Simulation summary

crystal  symmetry  measured  method  result
monoclinic CsPdP2O7  C2  -  r2SCAN  calculated Eg^dir 1.17 eV
monoclinic LiCm2IrO6  P21/c  -  r2SCAN  average Bader volume of Li 2.9 Å³; average Bader volume of Cm 16.1 Å³; average Bader volume of Ir 11.0 Å³; average Bader volume of O 12.1 Å³
Ba2MoN3  P-1  -  r2SCAN+SOC  valence-band spin-splitting energy 0.00 meV; valence-band spin-splitting coefficient α 0.00 eV Å; spin splitting of the conduction band 0.00 meV; conduction-band spin-splitting constant α 0.00 eV Å
orthorhombic BaZrO3 (barium zirconium oxide)  Imma  BaZrO3 (Pm-3m): shear modulus = 97.2 GPa (polycrystal, 96% dense, 298 K), Young's modulus = 240.5 GPa (polycrystal, 96% dense, 298 K), Poisson's ratio = 0.237 (polycrystal, 96% dense, 298 K); BaZrO3 (cubic, Pm-3m): density = 6.26 g/cm³ (theoretical density)  r2SCAN  G-modulus 95.3 GPa; Young's modulus (Y) 237 GPa; Poisson's ratio σ 0.25; calculated density 6.18 g/cc; bulk modulus under hydrostatic loading 156 GPa; AU 0.04
Th3Au4  R-3  -  r2SCAN  single-crystal elastic constant C11 137 GPa; single-crystal elastic constant C12 102 GPa; single-crystal elastic constant C13 94.5 GPa; single-crystal elastic constant C33 123 GPa; single-crystal elastic constant C44 26.3 GPa; single-crystal elastic constant C14 2.2 GPa
monoclinic BiScS2  C2/c  -  r2SCAN+rVV10  interband ε2 averaged over 800–2500 nm 1.1
tetragonal La2Au3InGa4  P-4m2  -  r2SCAN  small-sphere absorption in water over the 400–700 nm range 16 μm²/μm³; small-sphere absorption in water over the 700–1350 nm range 6.6 μm²/μm³
Ba6RhPtAu  P-31c  -  r2SCAN  n(Au 5d) per atom summed over filled states 9.9; centroid of the occupied Au 5d PDOS (EF = 0) -4.55 eV
Ti2CoPdCu2Al2  P-4m2  -  r2SCAN  G-modulus 69.5 GPa; Young's modulus (Y) 182 GPa; Poisson's ratio σ 0.31; calculated density 6.75 g/cc; bulk modulus under hydrostatic loading 158 GPa; AU 1.6
orthorhombic YScPt2  Amm2  -  r2SCAN  product of resistivity and electron mean free path along the least favourable axis 20.3 ×10⁻¹⁶ Ω m²
tetragonal Ti2FeIr  P4/mmm  -  r2SCAN  bulk modulus K 186 GPa
tetragonal La2Cu2In  P4/mbm  -  r2SCAN  450 nm reflectance 47 %; 550 nm reflectance 53 %; 633 nm reflectance 52 %; 650 nm reflectance 52 %